Simulation summary

## Fe3PtNi8 [Pmmm, No. 47], under biaxial strain of +3% in the (100) plane
DFT (PBEsol) results
volume: 11.3 Å³ per atom

## CdZn5S6 [R3m, No. 160], +2% uniaxial deformation along [0001], cell otherwise fixed
DFT (PBEsol) results
theoretical band gap: 1.43 eV

## ordered TiSi0.5Ge0.5 [Pmmm, No. 47]
MACE-MPA-0 (machine-learned potential) results
lowest optical phonon at the zone centre (negative if imaginary): 59.12 cm⁻¹

## LaPd2Al3 [P6/mmm, No. 191]
DFT (PBEsol) results
energy of formation: -0.84 eV per atom

## ordered Sn0.5Ge0.5Bi2Te4, ultrathin sheet
HSE06@PBE results
electron affinity: 4.13 eV

## SnPtS4 [P2/m, No. 10]
GW (G0W0 from PBE) results
theoretical band gap: 1.39 eV

## HgPBr [Cm]
r2SCAN+rVV10 results
density of states within about 0.2 eV of the Fermi level: 0.086 states/eV per atom

## 2H-InAs
DFT (PBEsol) results
lowest optical phonon at the zone centre (negative if imaginary): 36.09 cm⁻¹

## ordered PdSe0.75S1.25 [R3, No. 146], under biaxial strain of +0.8% in the (0001) plane
DFT (r2SCAN) results
density of states within about 0.4 eV of the Fermi level: 0.565 states/eV per atom
energy relative to the unstrained cell: 0.935 meV/atom
mean in-plane stress, positive in tension: 1.047 GPa

## rock-salt LaP [Fm-3m, No. 225]
DFT (PBEsol) results
remark: doubtful
density of states within about 0.2 eV of the Fermi level: 0.102 states/eV per atom

## ordered GaP0.5As0.5 [Cmm2, No. 35]
HSE06@PBE results
theoretical band gap: 1.94 eV
experiment: GaP0.5As0.5 (alloy, F-43m): band gap 2.0 eV (300 K)

## Hg7S4Se3 [R3m, No. 160]
PBEsol+D3(BJ) results
volume: 25.7 Å³ per atom

## CdSnO2 [P4/nmm], at 3 GPa
DFT (r2SCAN) results
lattice constant a: 4.065 Å
lattice constant c: 9.173 Å
density: 5.766 g/cm³
mean distance to the nearest neighbour: 2.222 Å
shortest distance from Sn to its first shell of neighbours: 2.273 Å
longest distance from Sn to its first shell of neighbours: 2.273 Å

## CrAsO4 [Cmcm]
DFT (LDA) results
remark: not the ground state; doubtful: it includes the strain energy of another functional's geometry
energy of formation: -1.65 eV per atom
experiment: CrAsO4 (phase not stated): formation enthalpy -1062.1 kJ/mol (298.15 K)

## FePtNi6 [P4/mmm, No. 123]
SevenNet-l3i5 (machine-learned potential) results
lowest optical phonon at the zone centre (negative if imaginary): 105.2 cm⁻¹

## Y2Hf3C4P [R3m, No. 160]
DFT (PBEsol) results
density: 9.075 g/cm³
mean distance to the nearest neighbour: 2.365 Å
lattice constant a: 3.386 Å
lattice constant c: 43.80 Å
mean distance from the Y site to its first shell of neighbours: 2.474 Å